Calculated properties

Calculations on molybdenum dinitride (space group P$\bar{6}$m2) ((0001)-plane biaxial strain: -1%) with B1WC yield a strain energy E$_{s}$ of 4.535 meV/atom and an avg. in-plane stress (+ = tension) of -7.442 GPa.

With GLLB-SC, we obtain for germanium carbide (space group P$\bar{6}$m2) (under biaxial strain of -3% in the (0001) plane, other dimensions fixed) a computed E$_{g}$^dir of 2.307 eV.

Calculations on Ga$_{2}$SnTe (space group I$\bar{4}$2d) with GGA-PBEsol yield a frequency of the lowest Γ-point optical mode (negative values denote imaginary frequencies) of 44.48 1/cm.

With r²SCAN, we obtain for cubic CsYbCl$_{3}$ (+0.8% uniaxial strain parallel to [110]) a frequency of the lowest Γ-point optical mode (negative values denote imaginary frequencies) of 42.03 1/cm.

With PBEsol+D3, we obtain for Mg2Si (space group P63/mmc) a volume per atom of 18.3 Å³/atom. When Mg2Si (Fm-3m) is measured, the volume is 21.34 Å³/atom (diffraction).

With HSE, we obtain for Sc5AlN6 (space group P2/m) a computed electronic band gap of 1.17 eV.

With PET-OMAD-S (machine-learned potential), we obtain for HfSnSe (space group P4/nmm) (remark: without LO-TO splitting) a highest phonon wavenumber at q = 0 (without LO–TO splitting) of 230 1/cm.

With PET-MAD-S 1.6 (machine-learned potential), we obtain for sodium azide (space group I4/mcm) (remark: without LO-TO splitting) a highest phonon wavenumber at q = 0 (without LO–TO splitting) of 2121 1/cm.

Calculations on ordered CaS$_{0.5}$Se$_{0.5}$ (space group R3m) with vdW-DF3-opt1 yield a volume per atom of 24.0 Å³/atom.

Calculations on SrHfIrAl (space group F$\bar{4}$3m) with BEEF-vdW yield a computed E$_{g}$^dir of 1.251 eV.

With SevenNet-l3i5+D3(BJ) (machine-learned potential), we obtain for Cs2Li2SnO4 (space group C2/m) (remark: without LO-TO splitting) a highest phonon wavenumber at q = 0 (without LO–TO splitting) of 628 1/cm.

With PET-OMAD-S (machine-learned potential), we obtain for Zn4SSeTe2 (space group I-42m) a volume per atom of 24.2 Å³/atom.

Calculations on Ga2GeSe (space group I-42d) with PET-MAD-S 1.6 (machine-learned potential) yield a volume per atom of 23.7 Å³/atom.

Calculations on Heusler ScCu2In (space group Fm-3m) with rSCAN yield a density of states within about 0.2 eV of the Fermi energy of 0.345 states/eV per atom and a mean Fermi velocity ⟨v$_{F}$⟩ of 6.377 10⁵ m/s.

Calculations on Nb2RuCu (space group Fm-3m) with LDA yield a frequency of the lowest Γ-point optical mode (negative values denote imaginary frequencies) of 47.29 1/cm.

Calculations on InGaAl4N3P3 (space group Cm) (-1.5% [100] uniaxial strain) with r²SCAN yield a volume per atom of 15.7 Å³/atom.